Cd₃Sn₃Se₂Te₄ in C2/m by PET-MAD-S 1.6 (machine-learned potential) -> bulk modulus 41 GPa
calcium pyrotantalate in C2/m by r²SCAN+D3(BJ) -> volume 15.9 Å³ per atom; vs measured: Ca2Ta2O7 (Fd-3m): volume 12.67 Å³/atom (diffraction)
Y-Pt-Ni compound YPtNi in Imma by PBEsol -> phonon-limited resistivity at 300 K 24.1 μΩ cm
Mg-Ag-In compound MgAgIn in F4̄3m by PBEsol (remark: without LO-TO splitting) -> highest zone-center phonon 198 cm⁻¹
K₂In₂As₂O in C2/m by HSE06 -> volume 26.3 Å³ per atom
Ta5NbS6 in P-31m by LDA -> calculated band gap 0.00 eV
BeCN₂ in I4̄m2 by evGW0@PBEsol -> calculated smallest direct gap 6.360 eV
stannite Cu₂ZnGeTe₄, -1.5% axial strain in the [100] direction by HISS -> calculated band gap 0.76 eV
La-Ni-In compound La₄NiIn₃ in Pmm2 by AM05 -> density of states within about 0.2 eV of the Fermi level 1.050 states/eV per atom
BiAlO3 in Cm by MS2 (remark: doubtful: it includes the strain energy of another functional's geometry) -> formation energy -2.27 eV per atom
ZrCoNiSi2 in I-4m2, +1% uniaxial strain along [001] by PET-OMat-S (machine-learned potential) -> lowest optical phonon at the zone centre (negative if imaginary) 159.6 cm⁻¹
sodium manganese tin sulfide Na₂MnSnS₄ in I4̄, ε_biax = +3% in the (001) plane, all other strains zero by PBE0 -> largest spin moment on one atom 4.492 μB